Simulation summary

Task: estimate the GGA-PBEsol result for TiVMn2B2 (Fmm2).
Answer: average volume per atom 9.7 Å³ per atom

Q: What does GGA-PBE give for ordered Sn0.5Ge0.25Si0.25 (Pm) (under uniaxial strain of -3% in the [001] direction)?
A: The average volume per atom is 28.2 Å³ per atom.

Task: estimate the GGA-PBEsol result for Zn6SeTe5 (P3m1) (under uniaxial strain of +1% in the [1-100] direction).
Answer: average volume per atom 27.1 Å³ per atom

Task: estimate the PET-OMat-S (machine-learned potential) result for NiCu4Al2 (R3m) (ε_biax = +0.75% in the (0001) plane).
Answer: average volume per atom 12.7 Å³ per atom

Q: What does GGA-PBE give for NiCuAl2 (R3m)?
A: The average volume per atom is 13.5 Å³ per atom.

Q: What does GGA-PBEsol give for Cu2InScO4 (P-3m1)?
A: The average volume per atom is 13.0 Å³ per atom.

Task: estimate the GGA-PBEsol result for Mg3FeSi2O8 (Pmc2_1).
Answer: average volume per atom 10.5 Å³ per atom

Task: estimate the GGA-PBE result for tricobalt nitride (P6_322).
Answer: average volume per atom 9.7 Å³ per atom

Q: What does GGA-PBEsol give for In2AlGaN4 (P3m1) (-1.6% uniaxial strain along [11-20])?
A: The average volume per atom is 13.0 Å³ per atom.

Q: What does PBE+U give for ordered Mg0.25Zn0.75O (Pmm2) (under uniaxial strain of -1.6% in the [100] direction)?
A: The average volume per atom is 11.4 Å³ per atom.

When KCaCO3F (P-6m2) is measured, the volume is 14.32 Å³/atom (293 K, diffraction).
Q: What does PET-OMat-S (machine-learned potential) give for KCaCO3F (P-6m2)?
A: The average volume per atom is 14.9 Å³ per atom.

Q: What does GGA-PBEsol give for ordered Zr0.5Hf0.5Si (Pmmm)?
A: The average volume per atom is 17.3 Å³ per atom.

Task: estimate the GGA-PBE result for ordered Cd0.5Hg0.5Se (Pmn2_1).
Answer: average volume per atom 30.2 Å³ per atom

Q: What does GGA-PBEsol give for ordered Mg0.75Zn0.25S (R-3m) (external pressure of 6 GPa)?
A: The average volume per atom is 15.9 Å³ per atom.

Q: What does PET-OMAD-S (machine-learned potential) give for BiSbSeTe2 (Imm2) (under uniaxial strain of +1.5% in the [100] direction)?
A: The average volume per atom is 29.8 Å³ per atom.

Q: What does GGA-PBE give for MgFeCr4O8 (Imm2) (under uniaxial strain of -0.75% in the [100] direction)?
A: The average volume per atom is 10.5 Å³ per atom.

As measured, Co (Fm-3m) has a volume of 11.13 Å³/atom (291 K, diffraction).
Task: estimate the MEAM (force field) result for fcc cobalt.
Answer: average volume per atom 11.1 Å³ per atom

Measurements on unstrained SrTiO3 (Pm-3m) find a volume of 11.91 Å³/atom (diffraction).
Task: estimate the GGA-PBEsol result for cubic strontium titanate (Pm-3m) (under uniaxial strain of +2.4% in the [111] direction).
Answer: average volume per atom 12.0 Å³ per atom

Task: estimate the PET-OMat-S (machine-learned potential) result for Cr4GaInC2 (P-6m2).
Answer: average volume per atom 12.0 Å³ per atom

Q: What does DFT-LDA give for zinc-blende Si0.5Ge0.5 (F-43m) (external pressure of 2 GPa)?
A: The average volume per atom is 20.3 Å³ per atom.

Task: estimate the GGA-PBEsol result for LuInSi2O7 (C2).
Answer: average volume per atom 12.3 Å³ per atom

Task: estimate the GGA-PBEsol result for Pd4Ni2Ge3 (Amm2).
Answer: average volume per atom 13.8 Å³ per atom

Q: What does GGA-PBEsol give for In3GaN2As2 (P-4m2) (ε_biax = -2% in the (100) plane)?
A: The average volume per atom is 19.5 Å³ per atom.

Task: estimate the rigid-ion Morse (force field) result for CaZn3O4 (Amm2) (+1% biaxial strain in the (010) plane).
Answer: average volume per atom 13.9 Å³ per atom